LDA run on Mn3Pb (space group P4mm) finished: computed band gap = 0.00 eV
MACE-MPA-0 (machine-learned potential) run on Rh₅Cu₃ (space group Cmmm, no. 65) finished: shear modulus (Hill average) = 77.37 GPa, Young's modulus (Hill average) = 204.7 GPa, Poisson's ratio (Hill average) = 0.323, longitudinal speed of sound in a polycrystal = 5.225 km/s, transverse speed of sound in a polycrystal = 2.671 km/s, elastic Debye temperature = 374.2 K
HSE06 run on Na2NiH4 (space group I4/mmm) finished: lowest optical phonon at the zone centre (negative if imaginary) = 164.8 cm⁻¹
HSE06 run on scheelite-type BaMoO₄, +3% biaxial strain in the (001) plane finished: computed smallest direct gap = 5.663 eV, energy relative to the unstrained cell = 8.108 meV/atom, mean in-plane stress, positive in tension = 2.577 GPa; vs expt.: unstrained BaMoO4 (I41/a): band gap = 4.43 eV (Urbach fit of absorption edge)
r2SCANh+SOC run on CH₃GeNO (space group Pnma, no. 62) finished: computed smallest direct gap = 6.353 eV
PBEsol+DMFT run on MnCo7 (space group Fm-3m), at 6 GPa finished: largest lasting moment of a d shell in the paramagnet = 1.945 μB, largest instantaneous moment of a d shell = 2.682 μB, mass enhancement of the quasiparticles = 2.228
PBEsol run on Li₃TeS₃F (space group R3m, no. 160) (remark: without LO-TO splitting) finished: top optical phonon = 504 cm-1
PBEsol run on CeNi (space group R-3m, no. 166) finished: volume = 17.1 Å³/atom
r2SCAN run on Ag4Ni5 (space group I4/mmm) finished: density of states within about 0.2 eV of the Fermi level = 0.777 states/eV per atom, spin polarisation near the Fermi level = -60.65 %, largest spin moment on one atom = 0.706 μB
mTASK run on Cs₂SiAsP (space group Ima2, no. 46) finished: mean electron mass = 0.76 m_e
r2SCAN run on Ta₃Ti₄ (space group I4/mmm, no. 139) (remark: doubtful: it relaxed to a cell whose proportions differ from the given one's by over 8%) finished: volume = 17.5 Å³/atom
r2SCAN+D3(BJ) run on Ga₂SSeTe (space group Pm, no. 6) finished: energy of formation = -0.55 eV/atom